Calculated properties

tetragonal beryllium silver tin sulfide BeAg₂SnS₄ (space group No. 121), (100) surface, 5.2 Å thin film by HSE → ionization potential (IP) 5.98 eV
tetragonal intermetallic VRh₄Pt₄ (space group No. 139), (110) surface, 11.5 Å thin film by HISS → electron work function 5.18 eV
rhombohedral molybdenum cobalt nickel silicide Mo₂CoNiSi₂ (space group No. 160), (11-20) surface, 3.9 Å thin film by HSE (remark: doubtful: it includes the strain energy of another functional's geometry) → surface energy 2.08 J/m²
PdNiIn3 (space group P-3m1), (11-20) surface, 8.9 Å film by HISS → DOS within ~0.2 eV of EF 0.316 states/eV per atom
zinc molybdenum fluoride ZnMoF₆, Fe_Mo defect in a sheet, site fraction 1/4 by r²SCAN → electron work function 6.95 eV
hexagonal tricobalt nitride (space group No. 182), S_N defect, site fraction 1/6 by GGA-PBEsol → DOS within ~0.4 eV of EF 1.236 states/eV per atom, spin polarisation of the electronic states near the Fermi level -42.96 %, total spin magnetic moment of the cell 14.38 μB, largest atomic spin magnetic moment 0.915 μB
triclinic Sn₃PO₄F₃ (space group No. 1), H_O defect (1-fold site), site fraction 1/12 by r²SCAN → substitution energy 5.24 eV
triclinic magnesium vanadium iodide Mg₂VI₆ (space group No. 2), S_I defect (next to 3 Mg), site fraction 1/24 by r2SCAN+D3(BJ)-ATM → substitution energy 1.09 eV
monoclinic Sn₃Si₄C₃ (space group No. 8) by DFT-LDA → DOS within ~0.4 eV of EF 0.205 states/eV per atom
tetragonal intermetallic Hf₄PdCu (space group No. 123), neutral Pd_Cu defect, 54-site supercell by r²SCAN → mean radial displacement of the defect's first coordination shell (positive outward) 0.009 angstrom, max. displacement of host atoms 0.028 angstrom
monoclinic VSCl (space group No. 12), sheet, 2L by r²SCAN → ionization potential (IP) 5.81 eV
VTa2NbC4 (space group R-3m), W substituting for Nb, 1 in 4 by rev-vdW-DF2 → DOS within ~0.4 eV of EF 0.392 states/eV per atom
orthorhombic germanium selenide, Zn_Ge defect, site fraction 1/16 by DFT-LDA (remark: doubtful: it includes the strain energy of another functional's geometry) → substitution energy -0.08 eV
ScZrTiAl (space group P4/nmm), (100) surface, 6.2 Å film by MS1 → electron work function 3.48 eV
hexagonal intermetallic TaWCo₄ (space group No. 186), (10-10) surface, 12.1 Å thin film by HSE → computed band gap Eg 0.00 eV
trigonal intermetallic In₂CuAu₃Sn₃ (space group No. 156), (11-20) surface, 4.6 Å thin film by PET-MAD-S 1.6 (machine-learned potential) → surface energy 0.63 J/m²
monoclinic In₂AsSb (space group No. 12), (100) surface, 13.5 Å thin film by HSE → computed band gap Eg 0.00 eV [measured: InAs0.50Sb0.50 (alloy, zinc blende, F-43m): band gap 0.11 eV (film, 5 K, magneto-infrared transmission)]
monoclinic InMoO₄F (space group No. 12), Ta_Mo defect, site fraction 1/4 by HSE → lattice constant a 9.338 angstrom, b 7.098 angstrom, cell length c 8.919 angstrom, mean dopant-site bond length (CN = 4) 1.849 angstrom, atomic volume change ΔΩ/Ω0 2.904 %
tetragonal KMoPO₅Cl (space group No. 129), (100) surface, 9.7 Å thin film by HSE → largest atomic spin magnetic moment 0.490 μB
tetragonal hafnium titanium silicide HfTi₂Si₂ (space group No. 127), (100) surface, 3.4 Å thin film by MGGAC → DOS within ~0.2 eV of EF 1.215 states/eV per atom
orthorhombic magnesium cadmium sulfide Mg₂Cd₃S₅ (space group No. 44), neutral Cd_Mg defect, 30-atom host supercell, chemical potentials taken from the elemental phases by OFR2 (remark: doubtful: it includes the strain energy of another functional's geometry) → ΔEf 1.52 eV
L12 Au₃Cu, Ta_Cu defect, site fraction 1/8 by AM05 → DOS within ~0.4 eV of EF 0.424 states/eV per atom
K2GeSe3 (space group P-1), Cl substituting for Se (site 1 of 3), 1 in 18 by vdW-DF-C09 (remark: doubtful) → computed widest gap in the density of states around EF 0.808 eV
trigonal strontium calcium telluride SrCa₂Te₃ (space group No. 164), Se_Te defect (next to 3 Ca and 3 Sr), site fraction 1/12 by r2SCAN+D3(BJ) (remark: doubtful: it includes the strain energy of another functional's geometry) → substitution energy -0.61 eV